| Formula | Symmetry | System | Functional | Remark | Result | experiment |
|---|---|---|---|---|---|---|
| MnFePd$_{2}$ | Pmmm | - | MACE-MPA-0 (machine-learned potential) | not the ground state | formation energy from the elements -0.12 eV/atom | - |
| GeSi$_{2}$N$_{4}$ | Pm | -0.75% isotropic strain within the (010) plane | GFN1-xTB (tight binding) | - | average volume per atom 11.7 Å³ per atom | - |
| wurtzite cadmium telluride | P6$_{3}$mc | - | SevenNet-l3i5+D3(BJ) (machine-learned potential) | - | average volume per atom 34.8 Å³ per atom | CdTe (F-43m): volume = 34.01 Å³/atom (diffraction) |
| ordered Sn$_{0.5}$Si$_{0.5}$SSe | - | isolated sheet, under an in-plane biaxial strain of +2.4% | HSE06@PBE | - | theoretical minimum direct band gap 1.324 eV | - |
| BaGaGeH | P3m1 | - | DFT (PBEsol) | - | elastic stiffness coefficient c$_{44}$ 41.72 GPa; ν$_{VRH}$ 0.190; polycrystalline longitudinal elastic wave velocity v$_{l}$ 4.203 km s⁻¹; v$_{t}$ (polycrystal) 2.600 km s⁻¹; θ$_{D}$^el 310.9 K | - |
| KLaHf2O6 | Amm2 | - | DFT (PBEsol) | doubtful; without LO-TO splitting | highest optical phonon frequency at Γ 780 cm-1 | - |
| In$_{6}$PAs$_{3}$Sb$_{2}$ | Cm | - | PET-OMAD-S (machine-learned potential) | - | formation energy from the elements -0.02 eV/atom | - |
| TiRu2IrO8 | Cmm2 | - | revTPSS | doubtful: it includes the strain energy of another functional's geometry | formation energy from the elements -1.34 eV/atom | - |
| CaCoNiP$_{2}$ | I-4m2 | - | DFT (PBEsol) | - | density of states N(E) averaged over approximately E$_{F}$ ± 0.2 eV 0.724 states/eV per atom; DOS spin polarization near E$_{F}$ -27.10 %; maximum site-projected spin moment 0.457 μB | - |
| ordered Ba$_{0.5}$Ca$_{0.5}$HfO$_{3}$ | Fm-3m | - | DFT-LDA | - | formation energy from the elements -3.71 eV/atom | - |
| CaCd$_{9}$Co$_{2}$ | P6/mmm | - | DFT (PBE) | - | net spin moment 0.22 μ_B/atom | - |
| ordered InSe$_{0.5}$S$_{0.5}$ | - | isolated sheet | r²SCAN+D3(BJ) | - | formation energy from the elements -0.66 eV/atom | - |
| ScZnAlO$_{4}$ | R3m | ε$_{biax}$ = +2% in the (0001) plane, all other strains zero | rigid-ion Morse (force field) | - | energy relative to the unstrained structure 11.36 meV per atom; mean in-plane stress σ$_{∥}$ (positive = tensile) 8.093 GPa | - |
| MoPd$_{2}$NiGe$_{2}$ | P-4m2 | - | MACE-MPA-0 (machine-learned potential) | - | minimum optical phonon frequency ω$_{min}$ at the Γ point (imaginary modes negative) 60.45 cm-1 | - |
| C$_{3}$GeSi$_{6}$ | R3m | - | PET-MAD-S 1.6 (machine-learned potential) | - | compression modulus 124 GPa | - |
| FePtPdNi | Pmm2 | +3.6% biaxial strain in the (001) plane | WC | - | net spin moment 1.13 μ_B/atom | - |